Computed values

elpasolite GaNaRb$_2$F$_6$ by HSE06 => calculated energy gap 8.67 eV
CsAs$_4$O$_6$Cl (P6/mmm) by DD-r²SCANH with spin-orbit coupling => difference between the lowest direct and fundamental band gaps (E$_{dir}$ − E$_g$) in DD-r2SCANH 0.19 eV
neptunium molybdenum oxide (Np$_2$MoO$_7$) (Cmcm) by r2SCAN => V/N 15.5 Å^3/atom
calcium cobalt iron oxide (Ca$_3$Co$_3$Fe$_2$O$_{12}$) (I4$_1$/acd) by r²SCAN+U => E$_{form}$ -1.85 eV atom⁻¹
barium hexafluorotitanate (R$\bar{3}$m) by HSE06 => calculated energy gap 6.82 eV
CaZnSiO4·H2O (Cc) by r²SCAN+rVV10 => E$_{form}$ -2.33 eV atom⁻¹
titanium platinum silicide (TiPtSi) (P$\bar{6}$2m) by r2SCAN => theoretical density 10.13 g/cm^3, formation energy with respect to competing phases 45 meV atom⁻¹, cohesive energy per atom 6.03 eV atom⁻¹, total density of states (TDOS) at E$_F$ 0.43 per eV per atom
intermetallic Zr$_2$CuZn$_3$ (P6/mmm) by r2SCAN => V/N 16.7 Å^3/atom
defect chalcopyrite cadmium aluminum selenide (I$\bar{4}$) by r2SCAN => theoretical density 4.39 g/cm^3, formation energy with respect to competing phases -38 meV atom⁻¹, cohesive energy per atom 3.60 eV atom⁻¹ [expt.: density = 4.54 g/cm³ (tetragonal, chalcopyrite type, calculated from X-ray cell)]
cesium chromium cobalt phosphide (CsCrCoP$_2$) (I$\bar{4}$m2) by r2SCAN => theoretical density 4.67 g/cm^3, formation energy with respect to competing phases 30 meV atom⁻¹, cohesive energy per atom 3.67 eV atom⁻¹, total density of states (TDOS) at E$_F$ 0.34 per eV per atom
magnesium platinum sulfide (MgPt$_3$S$_4$) (Pm$\bar{3}$n), no spin by r2SCAN => calculated energy gap 0.00 eV
lithium molybdate (R3) by PBE => net magnetic moment μ 0.00 Bohr magnetons per atom
sodium titanium fluoride (NaTiF$_4$) (P2$_1$/c) by r²SCAN+U => theoretical density 3.06 g/cm^3, formation energy with respect to competing phases -24 meV atom⁻¹
Ti3VC2N2 (R-3m) by r2SCAN => net magnetic moment μ 0.00 Bohr magnetons per atom
rhenium trioxide (P6/mmm) by r2SCAN => theoretical density 6.74 g/cm^3, formation energy with respect to competing phases 71 meV atom⁻¹, cohesive energy per atom 5.71 eV atom⁻¹, total density of states (TDOS) at E$_F$ 0.45 per eV per atom [expt.: ReO3 (Pm-3m): density = 7.43 g/cm³]
sodium barium phosphide (Na$_4$BaP$_2$) (R$\bar{3}$m), gap: HSE06, wavelength: 589, thickness: 500 by an independent-particle absorption spectrum (r²SCAN, shifted to HSE06's gap) => calculated absorption onset relative to the band gap 0.03 eV, real part of the complex refractive index at 589 nm 3.26, refractive-index anisotropy at 589 nm 0.196
rubidium hexafluoroniobate (Fm$\bar{3}$m) by DD-r²SCANH with spin-orbit coupling => difference between the lowest direct and fundamental band gaps (E$_{dir}$ − E$_g$) in DD-r2SCANH 0.00 eV
Ba$_3$Tl$_2$O$_5$Br$_2$ (I4/mmm) by r2SCAN => theoretical density 6.95 g/cm^3, formation energy with respect to competing phases 16 meV atom⁻¹, cohesive energy per atom 4.23 eV atom⁻¹
TlMnO2(OH)·H2O (C2) by r²SCAN+U+rVV10 => E$_{form}$ -1.24 eV atom⁻¹
EuNi4Cu (Cmmm) by r2SCAN => theoretical density 8.96 g/cm^3, formation energy with respect to competing phases 25 meV atom⁻¹, cohesive energy per atom 4.22 eV atom⁻¹, total density of states (TDOS) at E$_F$ 1.46 per eV per atom
tungsten oxytrichloride (P$\bar{4}$2$_1$m) by r²SCAN+U+rVV10 => maximum altermagnetic spin splitting 0.03 eV, average altermagnetic (AM) splitting of opposite-spin bands 0.006 eV, altermagnetic (AM) stabilisation energy ΔE = min(E$_{non}$-AM) − min(E$_{AM}$) 0.4 meV per magnetic atom
triiron tetraselenide (C2/m) by r2SCAN => E$_{form}$ -0.33 eV atom⁻¹ [expt.: formation enthalpy = -235 kJ/mol (powder, 298.15 K, assessed thermochemical data)]
WB$_2$PS$_3$ (P$\bar{3}$m1) by HSE06 => calculated energy gap 0.84 eV
NbV5Ge2C (Amm2) by r2SCAN => largest atomic magnetic moment 0.38 μB, magnetisation μ$_{0M}$ 0.07 T, abs(P(E$_F$)) 7 %
thorium aluminum hydride (Th$_2$AlH$_4$) (I4/mcm) by r2SCAN => E$_{form}$ -0.51 eV atom⁻¹
tungsten molybdenum carbide (WMo$_2$C$_3$) (P$\bar{6}$2m) by r2SCAN => shear modulus G 268 GPa, Young's modulus (Y) 649 GPa
potassium cerium fluoride (KCeF$_4$) (I4$_1$/amd) by r²SCAN+U (remark: the magnetic order is undecided) => net magnetic moment μ 0.17 Bohr magnetons per atom
titanium iron phosphide (TiFe$_3$P) (P4/nmm) by r²SCAN+rVV10 => E$_{form}$ -0.56 eV atom⁻¹
ScNi$_2$SbO$_6$ (R3) by r²SCAN+rVV10 => calculated energy gap 2.68 eV
titanium vanadium aluminum nitride (TiVAlN) (P$\bar{3}$m1) by r2SCAN => V/N 12.3 Å^3/atom
TaHfCdRbO$_6$ (P2$_1$/m) by HSE06 => calculated energy gap 4.34 eV
MoO$_3$H (Cmc2$_1$) by PBEsol => bandwidth of the frontier d states 2.28 eV, maximum hopping amplitude t$_{max}$ of the frontier d bands 0.391 eV, electronic dimensionality from the connectivity of the dominant hopping integrals 1, frontier d-level spread 0.00 eV